| formula | symmetry | case | measured | functional | theoretical minimum direct energy gap [eV] |
|---|---|---|---|---|---|
| scheelite-type CaZnF₄ | - | - | - | HSE06@PBE | 7.728 |
| In₆TeSSe₄ | Cm, no. 8 | - | - | HSE06@PBE | 1.361 |
| Si2CN4 | Aea2 | (100) surface, 8.3 Å film | - | DFT-PBE | 3.719 |
| SrCeO₃ | P3m1, no. 156 | (112̄0) facet, film thickness 3.9 Å | - | DFT-PBE | 1.977 |
| BiSbTe₃ | C2/m, no. 12 | sheet, 1-layer | - | HSE03 | 1.258 |
| BaAgAs | P6₃/mmc, no. 194 | (112̄0) facet, film thickness 6.8 Å | - | DFT-r2SCAN | 0.184 |
| BiSi₂TaO₈ | I4̄m2, no. 119 | - | - | HSE06@PBE | 3.120 |
| cubic LaOF | F4̄3m, no. 216 | (110) facet, film thickness 6.1 Å | - | DFT (LDA) | 3.592 |
| In3PSb2 | Imm2 | (010) surface, 13.4 Å film | - | revTPSS | 0.489 |
| In₂O₃ | P3₁21, no. 152 | (0001) facet, film thickness 9.8 Å | bulk In2O3 (cubic bixbyite, Ia-3): band gap 2.7 eV (single crystal, photoemission) | HSE06+D3(BJ) | 1.783 |
| In₆PN₅ | P31m, no. 157 | (101̄0) facet, film thickness 16.4 Å | - | DFT-r2SCAN | 0.457 |
| ZnSnO₃ | C2/m, no. 12 | (100) facet, film thickness 18.9 Å | bulk ZnSnO3 (R-3): band gap 3.7 eV (powder, optical absorption) | RPBE | 0.743 |
| MgHgZnS3 | P3m1 | - | - | GLLB-SC | 2.120 |
| zinc-blende GaN | - | (110) facet, film thickness 9.5 Å | bulk GaN (zincblende, F-43m): band gap 3.3 eV (0 K, direct) | PBEsol+D3 | 1.744 |
| diamond cubic Si | - | (111) facet, H-terminated 6.3 Å slab | bulk Si (diamond, Fd-3m): smallest direct gap 3.4 eV (approximate) | DFT-HSE06 | 2.792 |
| C | Fd-3m | (110) surface, 3.8 Å film, hydrogen-capped | bulk C (Fd-3m): smallest direct gap 7.3 eV (ultraviolet reflectance with Kramers-Kronig analysis) | GLLB-SC | 6.275 |